{"compound": "LiFeP2O7 (lithium iron(III) pyrophosphate)", "space_group": "P21, monoclinic", "method": "HSE06", "computed band gap E_g [eV]": 4.17, "experiment": "optical gap = 2.58 eV (single crystal, absorption edge in optical transmission)"}
{"compound": "K2TlRhCl8", "space_group": "P2/m, monoclinic", "method": "r2SCAN+rVV10", "computed band gap E_g [eV]": 1.41}
{"compound": "Dy2OS2", "space_group": "Pnma", "method": "r²SCAN", "remark": "4f levels left out", "computed band gap E_g [eV]": 2.56}
{"compound": "FeCoP", "space_group": "P-62m, hexagonal", "method": "HSE06", "computed band gap E_g [eV]": 0.00}